DFT-PBEsol predicts that hexagonal NbP (P63/mmc) (started as NiAs type) has a density of states within about 0.2 eV of the Fermi level of 0.403 states/eV per atom and an energy relative to the Pnma structure of -93.54 meV/atom.
DFT-PBE predicts that rhombohedral LiY3Pd2Ag2 (R-3m) has a density of states within about 0.2 eV of the Fermi level of 0.669 states/eV per atom.
DFT-r2SCAN gives triclinic ordered Sn0.5Si0.5C4 (P1) (P1 order with 80% unlike pairs) a calculated band gap of 0.84 eV.
DFT-PBE gives cubic perovskite BaZrO3 (-1% uniaxial strain along [111]) an energy relative to the unstrained cell of 1.117 meV/atom and a uniaxial stress, positive in tension of -2.179 GPa.
rSCAN predicts that Li3MoI6 (Fm-3m) (at 15 GPa) has a calculated band gap of 0.00 eV.
DFT-PBEsol predicts that PbSi2CGe2 (P3m1) has a density of states within about 0.2 eV of the Fermi level of 0.280 states/eV per atom.
DFT-PBEsol predicts that Co3NiCu3In (P-6m2) has a formation energy of 0.16 eV per atom.
PBE+D3 predicts that tetragonal Na5PH2 (P4/mmm) has a calculated smallest direct gap of 0.484 eV.
PBE+U gives tetragonal Pb3SnTi2O9 (P4/mmm) a volume of 13.1 Å³ per atom.
SevenNet-l3i5 (machine-learned potential) gives tetragonal MnFePt6 (P4/mmm) an elastic constant C44 of 104.7 GPa, a Poisson's ratio (Hill average) of 0.327, a longitudinal speed of sound in a polycrystal of 4.304 km/s, a transverse speed of sound in a polycrystal of 2.181 km/s and an elastic Debye temperature of 296.3 K.
PET-OMAD-S (machine-learned potential) gives Ca6AuMg (C2/m) a shear modulus (Hill average) of 11.86 GPa and a Young's modulus (Hill average) of 30.14 GPa.
DFT-r2SCAN predicts that orthorhombic HfZrV2Si4 (Pmm2) (at 5 GPa) has a lattice constant a of 3.525 Å, a lattice constant b of 7.240 Å, a lattice constant c of 4.744 Å, a density of 6.638 g/cm³, a mean distance to the nearest neighbour of 2.511 Å and a shortest distance from Si to its first shell of neighbours of 2.437 Å.
MACE-MPA-0 (machine-learned potential) gives cubic ZrTa2 (Fd-3m) a volume of 20.3 Å³ per atom.
DFT-PBE gives tetragonal perovskite BaTiO3 (-0.5% uniaxial strain along [001]) a lattice constant a of 3.996 Å, a lattice constant c of 4.160 Å, a density of 5.830 g/cm³, a mean distance to the nearest neighbour of 2.094 Å, a shortest distance from O to its first shell of neighbours of 1.826 Å and a longest distance from O to its first shell of neighbours of 2.006 Å. As measured, unstrained BaTiO3 (P4mm) has a density of 6.017 g/cm³ (theoretical (fully dense) density). As measured, unstrained BaTiO3 (tetragonal perovskite, P4mm) has a = 3.992, c = 4.036 Å (298 K).
MACE-MPA-0 (machine-learned potential) gives monoclinic Mn2Rh2SbPb3 (Pm) a shear modulus (Hill average) of 21.98 GPa, a Young's modulus (Hill average) of 59.35 GPa and a highest zone-centre vibration of the computed cell of 210.1 cm⁻¹.
rSCAN gives GeSi15 (Amm2) (-2.4% biaxial strain in the (010) plane) a calculated band gap of 0.23 eV.
DFT-r2SCAN gives monoclinic InGa2Al2As5 (Cm) (-2% biaxial strain in the (001) plane) a volume of 23.2 Å³ per atom.
DFT-PBEsol gives rhombohedral KLuS2 (R-3m) (+1.5% biaxial strain in the (10-10) plane) a calculated smallest direct gap of 2.959 eV.
DFT-PBE predicts that AlAsO4 (P3121) (+1% biaxial strain in the (0001) plane) has a strain normal to the (0001) plane of -0.449 %.
DFT-PBE predicts that rhombohedral ordered Sn0.2Si0.8C (R3m) has an electron effective mass of 0.39 electron masses.
DFT-PBEsol gives orthorhombic LaAlO3 (Imma) a longest distance from O to its first shell of neighbours of 1.899 Å.
DFT-r2SCAN gives monoclinic ordered Ta0.6Nb0.4C (C2/m) (+1% uniaxial strain along [010]) a lattice constant a of 10.47 Å, a lattice constant b of 3.192 Å, a lattice constant c of 7.729 Å, a density of 11.64 g/cm³, a mean distance to the nearest neighbour of 2.223 Å and a shortest distance from C to its first shell of neighbours of 2.211 Å.
DFT-PBE gives monoclinic Sn2GeSi3N8 (Pm) (-2.4% uniaxial strain along [001]) a calculated band gap of 1.87 eV.
HSE06@PBE predicts that SrAl2ZrO6 (P4/mmm) has a calculated smallest direct gap of 4.331 eV.
TPSS gives In3GaSb4 (P3m1) (+4.5% biaxial strain in the (0001) plane) (remark: doubtful) a density of states within about 0.2 eV of the Fermi level of 0.059 states/eV per atom.
DFT-PBE predicts that orthorhombic GdScO3 (Pmm2) has a largest spin moment on one atom of 6.757 μB.
DFT-PBE predicts that cubic Sr2NbAuO6 (Fm-3m) has a formation energy of -2.08 eV per atom.
DFT-PBEsol gives trigonal Al3P2As (P3m1) a volume of 21.3 Å³ per atom.
DFT-PBEsol gives orthorhombic SnPb2Se2Te (Immm) a volume of 29.1 Å³ per atom.
EAM (force field) gives cubic Ni (Fm-3m) a longitudinal speed of sound in a polycrystal of 5.726 km/s, a transverse speed of sound in a polycrystal of 3.064 km/s and an elastic Debye temperature of 459.5 K. Measurements on it find a longitudinal speed of sound of 6030 m/s, a transverse speed of sound of 2.988 km/s (polycrystal, ultrasonic) and a Debye temperature of 450 K (face-centered cubic, calorimetric, low-temperature specific heat).
MACE-MPA-0 (machine-learned potential) gives tetragonal CaZn3O4 (I-42m) (remark: without LO-TO splitting) a highest zone-center phonon of 468 cm⁻¹.
SevenNet-l3i5 (machine-learned potential) predicts that WTi2VSi4 (Pmm2) (remark: doubtful: it relaxed to a cell whose proportions differ from the given one's by over 8%) has a volume of 14.3 Å³ per atom.